GeMnNi<sub>2</sub>O<sub>6</sub> in R3, 600 K
functional: r2SCAN+U
cutoff frequency for 50% of the phonon heat transport in 100 nm grains: 117 1/cm
cutoff frequency for 90% of the phonon heat transport in 100 nm grains: 258 1/cm

PdPt<sub>2</sub>Sc in P4/mmm
functional: r2SCAN meta-GGA
phonon energy ħω below which 50% of the resistivity ρ(77 K) arises: 13 meV

AlCaHSi in P3m1
functional: r2SCAN meta-GGA
remark: signs depend on the cell's orientation
electro-optical coefficient r33: -8.87 pm/V
electro-optical coefficient r51: -0.61 pm/V
electro-optical coefficient r22: 0.35 pm/V
electro-optical coefficient r13: -0.17 pm/V

As<sub>2</sub>S<sub>2</sub>Se in P2<sub>1</sub>/c
functional: HSE06 + SOC
Seebeck coefficient S of the undoped material in its most conductive direction at 900 K: -664 uV/K
undoped Seebeck coefficient along the second-best conducting direction at 900 K: -109 uV/K
zero-doping Seebeck coefficient at 900 K in the third most conductive principal direction: -22 uV/K

C<sub>6</sub>FeN<sub>6</sub>Sn<sub>2</sub> in P-3
functional: r2SCAN+rVV10 and r2SCAN
conduction-band Fröhlich electron–phonon coupling constant: 4.23
electron-polaron binding energy E<sub>b</sub>: 149 meV
Fröhlich coupling constant α for holes: 4.59
stabilisation energy of the hole polaron: 162 meV
m<sub>pol</sub> (holes): 8.6 m_e
average ħω_LO: 33 meV

CdUO4 in Cmmm
functional: r2SCAN meta-GGA
atomic volume: 14.2 A^3/atom
observed: volume = 14.09 Å³/atom (diffraction)

Ba<sub>3</sub>GaN<sub>3</sub> in P6<sub>3</sub>/m, 600 K
functional: r2SCAN meta-GGA
κ<sub>ph</sub> ∥ a: 1.1 W/m·K
κ<sub>L</sub> along b: 1.1 W/m·K
lattice part of the thermal conductivity along c: 1.7 W/m·K

CeCsCuS<sub>3</sub> in Cmcm, 300 K
functional: r2SCAN+rVV10
κ<sub>L</sub>: 2.3 W/m·K
isotope-pure lattice thermal conductivity (LTC): 2.3 W/m·K
lattice thermal conductivity at a crystallite size of 100 nm: 1.8 W/m·K
lattice heat diffusivity: 1.6 mm²/s
constant-volume volumetric heat capacity ρc_v: 1.47 MJ/(m³ K)
heat-capacity-weighted anharmonic phonon linewidth as a percentage of frequency: 2.4

MgTiIrAl in F-43m, at 600 K
functional: r2SCAN meta-GGA
cubic force at classical thermal amplitudes (% of harmonic): 16
four-phonon share of heat-carrying phonon scattering in per cent: 6
percentage of κ<sub>lat</sub> carried by phonon coherences: 5

hcp titanium
functional: r2SCAN meta-GGA
Ti RMS displacement per axis at 0 K: 0.046 Å

MgCdSn2As4 in I-4
functional: r2SCAN+rVV10
vibrational free energy F<sub>vib</sub> at T = 50 K: 28 meV per atom
vibrational free energy F<sub>vib</sub> at T = 100 K: 23 meV per atom
vibrational free energy F<sub>vib</sub> at T = 200 K: 1 meV per atom
vibrational free energy F<sub>vib</sub> at T = 298 K: -32 meV per atom
vibrational free energy F<sub>vib</sub> at T = 600 K: -177 meV per atom
vibrational free energy F<sub>vib</sub> at T = 1000 K: -429 meV per atom

wurtzite-derived MoN<sub>4</sub>Zn<sub>3</sub>
functional: r2SCAN meta-GGA
remark: signs depend on the cell's orientation
electro-optical coefficient r51: -1.95 pm/V
electro-optical coefficient r13: -1.94 pm/V
electro-optical coefficient r33: 1.90 pm/V
electro-optical coefficient r23: -1.67 pm/V
electro-optical coefficient r42: -1.46 pm/V

O<sub>4</sub>TeZn in Pnc2
functional: r2SCAN meta-GGA
remark: signs depend on the cell's orientation
d<sub>15</sub>: 4.4 pC/N
d<sub>24</sub>: -0.5 pC/N
d<sub>31</sub>: -1.0 pC/N
d<sub>32</sub>: 0.6 pC/N
d<sub>33</sub>: 1.8 pC/N

Cu<sub>2</sub>O<sub>4</sub>Zn in I4<sub>1</sub>/amd, 600 K
functional: r2SCAN meta-GGA
50% quantile of the κ<sub>L</sub>-weighted phonon frequency distribution: 98 1/cm
90% quantile of the κ<sub>L</sub>-weighted phonon frequency distribution: 238 1/cm

InMo<sub>2</sub>O<sub>8</sub>Sc in P-3m1
functional: HSE06 hybrid DFT
electronic part of the relative permittivity (ε<sub>el</sub>): 3.43
refractive index (RI): 1.85
Δn: 0.101
reflectance in the transparent region below the gap: 0.089
clamped-ion polarisability: 22.8 Å³ per formula unit

F<sub>2</sub>O<sub>6</sub>S<sub>2</sub>Zn in P-3
functional: r2SCAN and r2SCAN+rVV10
frequency of the highest polar LO mode: 1342 1/cm